Crystal & Space group & Case & observed & Functional & Remark & Result \\
\hline
monoclinic Ga3AlAs2Sb2 & Pm & indium substitutional on gallium (site 3 of 3), 1 in every 12 substituted & - & PET-OMAD-S (machine-learned potential) & - & substitution energy 0.41 eV \\
orthorhombic AgC4N3 & Ima2 & mercury substitutional on silver, 1 in every 4 substituted & - & r2SCAN+D3(BJ) & - & calculated largest spacing between adjacent energy levels near the Fermi level 1.815 eV; calculated occupied-unoccupied gap 0.048 eV \\
cubic NiAlPb & F-43m & - & - & LDA & - & calculated band gap 0.00 eV \\
monoclinic Hf2ZrS4Se2 & Cm & freestanding sheet, number of layers: 1 & - & LDA & - & calculated band gap 0.75 eV \\
Ga3N2P & R3 & neutral O interstitial, 24-atom cell & - & HSE & - & calculated largest spacing between adjacent energy levels near the Fermi level 1.458 eV; calculated occupied-unoccupied gap 1.458 eV \\
cubic CaPt4Ag & F-43m & neutral missing platinum atom, periodic cell with 24 atoms & - & r²SCAN & - & density of states within about 0.4 eV of the Fermi energy 0.522 states/eV per atom \\
Y4Ru3Rh & P4/mmm & neutral Rh-on-Ru antisite (site 1 of 3), 32-atom cell & - & r²SCAN & - & mean radial displacement of the defect's first coordination shell (positive outward) 0.015 angstrom; maximum host-atom displacement Δr_max 0.015 angstrom \\
triclinic Cu4Si2Te5Se & P1 & - & - & LDA & doubtful: it includes the strain energy of another functional's geometry & ΔHf 0.07 eV per atom \\
orthorhombic YCuHf2N4 & Cmcm & - & - & PET-OMAD-S (machine-learned potential) & - & ΔHf -1.51 eV per atom \\
LaAuGe & - & film with its surfaces parallel to the (11-20) planes, thickness t ≈ 9 Å (ordered-cell indices), Cu substitution at the outermost Au sites & - & HSE & - & density of states within about 0.2 eV of the Fermi energy 0.395 states/eV per atom \\
Ba7YAu2Ga2 & Cm & middle pair & - & r²SCAN & - & density of states within about 0.4 eV of the Fermi energy 0.874 states/eV per atom; energy of the pair relative to the two isolated defects 0.193 eV \\
cubic Ag3ZnIn8(111) slab & Pm-3m & 11.3 Å slab & - & r²SCAN & - & vacuum work function 4.08 eV \\
α-Rb2Te(010) slab & - & 11.0 Å slab & Rb2Te (phase not stated): electron affinity 0.5 eV & BEEF-vdW & - & electron affinity (EA) 2.27 eV \\
ZrSnS2Se2 & Pmn21 & sheet, 2 layers & - & LDA & - & electron affinity (EA) 6.38 eV \\
triclinic Na2AgAuPb2Se4 & P-1 & - & - & HSE & - & avg. distance from Ag to its 2 NNs 2.463 angstrom \\
orthorhombic MnAl2(010) slab & Fddd & 9.8 Å slab & - & GGA-PBEsol & - & vacuum work function 4.75 eV \\
orthorhombic K4H3Cl & Cmmm & neutral missing potassium atom (next to 1 Cl and 5 H), periodic cell with 48 atoms & - & HLE17 & - & cell spin magnetic moment 1 μ_B; highest spin moment of any atom 0.077 μ_B \\
orthorhombic CoNiSi(110) slab & Pnma & 8.8 Å slab & - & HSE & - & density of states within about 0.2 eV of the Fermi energy 0.228 states/eV per atom; DOS spin polarization near EF 7.92 %; highest spin moment of any atom 1.774 μ_B \\
C49 HfSi2 & Cmcm & - & - & HSE & - & density of states within about 0.4 eV of the Fermi energy 0.226 states/eV per atom \\
tetragonal WMoSi2(110) slab & P4mm & 6.7 Å slab & - & r²SCAN & doubtful & density of states within about 0.2 eV of the Fermi energy 0.536 states/eV per atom \\
rhombohedral Li2MgCoF6 & R3 & - & - & r²SCAN & - & C44 43.69 GPa; highest spin moment of any atom 2.691 μ_B; Hill-averaged Poisson ratio 0.281; vL (polycrystal) 6.300 km/s; transverse elastic wave velocity in the polycrystal 3.479 km/s; θD from the mean sound velocity 534.3 K \\
B2 FeAl & - & ruthenium substitutional on aluminum, 1 in every 16 substituted & - & WC & - & density of states within about 0.4 eV of the Fermi energy 1.154 states/eV per atom; DOS spin polarization near EF -42.49 %; highest spin moment of any atom 0.713 μ_B \\
monoclinic Zr6NbAu & C2/m & indium substitutional on gold, 1 in every 4 substituted & - & GGA-PBEsol & doubtful & substitution energy 0.24 eV \\
trigonal Ni3Cu2Ga & P-3m1 & - & - & HSE12s & - & calculated band gap 0.00 eV \\
Ti3Nb2MoSi2 & C2 & - & - & r²SCAN & - & density of states within about 0.4 eV of the Fermi energy 1.081 states/eV per atom; mixing enthalpy with respect to P-4m2 Nb5MoSi2 and P-4m2 Ti5MoSi2 -8.146 meV/atom \\
monoclinic TiTa2Ge3Si3 & C2 & hafnium substitutional on tantalum, dopant: Hf, 16.7% & - & GGA-PBEsol & - & density of states within about 0.4 eV of the Fermi energy 0.275 states/eV per atom \\
Ti2TaGe6 & C222 & (001) surface, 20.2 Å film & - & HISS & doubtful: it includes the strain energy of another functional's geometry & surface formation energy 1.91 J m-2 \\
modified spinel Zn2SiO4 & - & copper substitutional on silicon, 1 in every 4 substituted & - & AM05 & doubtful: it includes the strain energy of another functional's geometry & substitution energy 8.55 eV \\
Mn2CoZn & F-43m & (110) surface, 8.0 Å film & - & GGA-PBEsol & doubtful & vacuum work function 4.51 eV \\
wurtzite InN & P63mc & Mn substituting for In, 4.17% Mn & undoped InN (P63mc): band gap 0.7 eV (photoluminescence) & HSEsol & doubtful & calculated largest spacing between adjacent energy levels near the Fermi level 0.488 eV \\
Co2Cu2Al3 & I4mm & neutral Cu-on-Al antisite (next to 5 Al, 5 Co and 4 Cu), 35-atom cell & - & r²SCAN & - & density of states within about 0.4 eV of the Fermi energy 0.531 states/eV per atom; DOS spin polarization near EF -19.34 %; cell spin magnetic moment 5.181 μ_B; highest spin moment of any atom 1.015 μ_B \\
monoclinic Co3SiGe3 & Cm & - & - & SevenNet-0 (machine-learned potential) & doubtful: the cell and its end members may not have kept one structure & mixing enthalpy with respect to C2/m Co3Ge4 and C2/m Co3Si4 -7.935 meV/atom \\